Calculated properties

Formula, Space group, Case, Method, Remark, Calculated min. direct gap [eV], experimental value
HfSiO4 (hafnium silicate), P-3m1, -, PBE, -, 3.917, -
LaGe2TaO6, C2/m, -, HSE06@PBE, -, 3.529, -
ZrSn3Se8, P-3m1, -1.5% biaxial strain parallel to (0001), r2SCAN, -, 1.026, -
stannite Cu2CdSnSe4, I-42m, at 1 GPa, HSE06, -, 0.333, Cu2CdSnSe4 (I-42m) at ambient pressure: band gap 0.98 eV
cubic cesium germanium iodide, Pm-3m, -, PBE0, -, 1.584, "CsGeI3 (R3m): band gap 1.51 eV (20 K, band-edge photoluminescence peak)"
LiTaO3, C2/c, "-3% biaxial strain in the (100) plane, other dimensions held", PBE0@PBE, -, 6.763, unstrained LiTaO3 (R3c): smallest direct gap 4.9 eV (298 K)
WMoO6, -, "sheet, -2% biaxial strain in its plane", HSE06, -, 3.167, -
InAlN2, P3m1, -3% biaxial strain parallel to (0001), PBEsol+D3, doubtful: the gap is so narrow that the bands may be crossed or inverted, 0.061, "Al0.5In0.5N (alloy, wurtzite, P63mc): optical gap 2.56 eV (film, sputtered on sapphire, degenerate n-type 10^20-10^21 cm-3, Burstein-Moss shifted)"
Ru4GeSi3, R3, "under biaxial strain of -4.5% in the (0001) plane, other dimensions fixed", r2SCAN, doubtful: the gap is so narrow that the bands may be crossed or inverted, 0.211, -
SnSi2, Imm2, +3.38% [010]/[001] shear strain, PBE0@PBE, -, 1.854, -
In4GaAlP6, Cm, +2.25% [001]/[010] shear strain, r2SCAN+D3(BJ), -, 1.442, -
MoSeTe, P-6m2, -, r2SCAN, -, 0.675, -
La4S5O, Cm, -, HSE06@PBE, -, 3.754, -
In2Ga3AlP6, P3m1, -, PBE0@PBE, -, 2.300, -
BiSbSeTe2, -, ultrathin sheet, HSE06, -, 1.375, -
InAl3Sb4, R3m, -, MS2, -, 1.044, -
rhombohedral barium titanate, -, -, HSE06, -, 4.537, "BaTiO3 (tetragonal, P4mm): smallest direct gap 3.05 eV (single crystal, 298 K, from k^2 extrapolation, optical absorption edge)"
Na2S (sodium sulfide), Fm-3m, -, GW (G0W0@PBE), -, 4.502, -
Zn4SiS6, Cc, -, PBE, doubtful: the cell isn't fully relaxed, 1.645, -
Ge6SeTe5, Cm, -2% biaxial strain in the (001) plane, HSE06@PBE, -, 0.993, -
BiSbS3, -, ultrathin sheet, HSE06@PBE, -, 1.445, -
beta-silicon nitride, P63/m, +0.75% biaxial strain parallel to (0001), HSE06@PBE, -, 6.093, "unstrained Si3N4 (c (cubic), Fd-3m): band gap 4.8 eV"
SnSi4C5, Cm, -, r2SCAN, -, 1.700, -
PtS, P42/mmc, -, HSE06@PBE, -, 1.608, "optical gap 0.8 eV (300 K, direct)"
Ge2HfSnO6, P4/mmm, -, HSE06@PBE, -, 3.103, -
MnZrO3, R-3, -0.8% [1-100] uniaxial strain, PBE, -, 2.090, -
HfSnGeSiO8, P-1, -, LDA, -, 2.323, -
Ag6Cl5I, Cmmm, -, PBEsol, -, 2.236, -
GeSi5N8, Pm, -, PBE, -, 4.075, -
SiO2 (silica), P6222, +2% biaxial strain parallel to (10-10), HSE06@PBE, -, 7.556, "unstrained SiO2 (P42/mnm): optical gap 8.75 eV (single crystal, 290 K, optical absorption threshold)"
loellingite iron diarsenide, -, -, PBE, -, 0.441, -
KSrCO3F, P-6m2, -2% biaxial strain parallel to (0001), HSE06@PBE, -, 5.929, "unstrained KSrCO3F (P-6m2): optical gap 6.36 eV (single crystal, UV transmission cut-off wavelength)"